Calculated properties

- ScV4Al8 [I4/mmm], silicon incorporated on the aluminum sublattice (10-fold site), 1/16 substitution: DFT-r2SCAN N(E) within ~0.4 eV of E_F 0.576 states/eV per atom
- ScVFe2 [P4/mmm], (110) surface, 8.2 Å film: WC N(E) within ~0.2 eV of E_F 0.953 states/eV per atom
- hexagonal HoH3O3: DFT-r2SCAN net magnetic moment μ 0.57 Bohr magnetons per atom [measured: net moment 1.09 μB/atom (along c, by magnetisation measurements, on a single crystal)]
- (11-20)-oriented TiMoC surface [R3m], 9.1 Å thin film: DFT-HSE06 (remark: doubtful: the cells may differ in a second way, such as a distortion that only some of them made, so their differences needn't come from the stated change) N(E) within ~0.2 eV of E_F 0.448 states/eV per atom
- BaIn2O4 [Fd-3m], neutral Ba vacancy, 28-atom cell: RS-DDH (remark: doubtful) calculated max. energy gap near E_F 2.055 eV [measured: undoped BaIn2O4 (monoclinic, P21/c): band gap 2.8 eV (powder, diffuse reflectance)]
- Ta3AlC2 MAX phase, germanium incorporated on the carbon sublattice, 1/16 substitution: DFT-HSE06 N(E) within ~0.4 eV of E_F 0.153 states/eV per atom
- Ba2UMnS5O [I4mm]: r2SCANh net magnetic moment μ 0.50 Bohr magnetons per atom
- Hf2RhZn, (110)-cut slab, ~9 Å thick, outermost Rh replaced by Cu: optB88-vdW N(E) within ~0.2 eV of E_F 1.049 states/eV per atom
- h-BN [P63/mmc], sheet, 2 layers: DFT (LDA) E_vac − E_VBM 6.12 eV
- La5PtZn4 [P4/mmm]: vdW-DF2 N(E) within ~0.2 eV of E_F 1.024 states/eV per atom
- (11-20)-oriented RbSbTe2 surface [R3m], 8.9 Å thin film: WC conduction band minimum below the vacuum level 2.82 eV
- (11-20)-oriented beta-tin monotelluride surface, 8.9 Å thin film: vdW-DF2 E_vac − E_VBM 4.71 eV
- Ru4Pt [P6_3/mmc], gold incorporated on the platinum sublattice, Au doping level: 16.7%: vdW-DF N(E) within ~0.4 eV of E_F 0.967 states/eV per atom
- Ruddlesden–Popper Sr4Ti3O10, gallium incorporated on the titanium sublattice (site 2 of 2), Ga doping level: 8.33%: DFT-r2SCAN calculated max. energy gap near E_F 2.312 eV, calculated E_LUMO − E_HOMO 0.000 eV [measured: Sr4Ti3O10 (I4/mmm): band gap 3.39 eV (film, 49.3 nm, in the basal plane, ellipsometry and reflectivity)]
- ordered In0.8Ga0.2N [R3m], antimony incorporated on the nitrogen sublattice (site 5 of 5), 1/15 substitution: r2SCAN+D3(BJ)-ATM substitution energy E_sub 3.88 eV
- (100)-oriented Ba2CdBi2 surface [Cmc2_1], 7.5 Å thin film: DFT-HSE06 surface energy 0.60 J/m²
- (100)-oriented SrRuSi3 surface [I4mm], 4.2 Å thin film: MGGAC N(E) within ~0.2 eV of E_F 0.592 states/eV per atom
- Hf7TaC6N2 [Cm]: r2SCAN+SOC N(E) within ~0.4 eV of E_F 0.202 states/eV per atom
- (10-11)-oriented Ag2Al3 surface [R-3m], 5.1 Å thin film: EAM (force field) surface energy 1.10 J/m²
- (110)-oriented TaW5 surface [C2/m], 9.0 Å thin film: DFT-PBEsol work function φ 4.18 eV
- HfTaSi, (001)-cut slab, thickness ≈ 7 Å, indices referred to the ordered cell, Zr substituted for the outermost Hf: DFT (LDA) work function φ 3.46 eV
- CsB2TaO6 [Pmn2_1], hafnium incorporated on the tantalum sublattice, 1/4 substitution: DFT-PBEsol calculated max. energy gap near E_F 3.604 eV, calculated E_LUMO − E_HOMO 0.000 eV
- (001)-oriented LaFeAl4 surface [Pmma], 6.9 Å thin film: optPBE-vdW N(E) within ~0.2 eV of E_F 0.767 states/eV per atom, electron spin polarization in an energy window around E_F -21.21 %, largest atomic spin magnetic moment 1.285 μ_B
- (100)-oriented Ba2Sc2Sb2P surface [I4/mmm], 9.8 Å thin film: DFT-r2SCAN N(E) within ~0.2 eV of E_F 0.741 states/eV per atom